DFT results

| formula | symmetry | functional | result | measured |
|---|---|---|---|---|
| MnCu2In | Fm-3m | MACE-MPA-0 (machine-learned potential) | V/N 15 Å^3/atom | volume = 15.02 Å³/atom (diffraction) |
| Fe2CuNi | P3m1 | MACE-MPA-0 (machine-learned potential) | stiffness matrix element C44 38.35 GPa; νH 0.348; vL (polycrystal) 4.990 km/s; speed of sound (shear waves, polycrystal) 2.408 km/s; Debye temperature ΘD from the average sound velocity 353.5 K | - |